L12 In3Y by DFT (PBEsol) → average volume per atom 23.8 Å3/atom; vs lab value: volume = 24.33 Å³/atom (diffraction)
Fe4Ge (space group I4/m) by r2SCAN meta-GGA → average volume per atom 12.2 Å3/atom
Cu2GeMgSe4 (space group I-42m) by HSE06 hybrid DFT → average volume per atom 22.9 Å3/atom
Ca3Se4Sn (space group Cmmm) by r2SCAN meta-GGA → average volume per atom 26.7 Å3/atom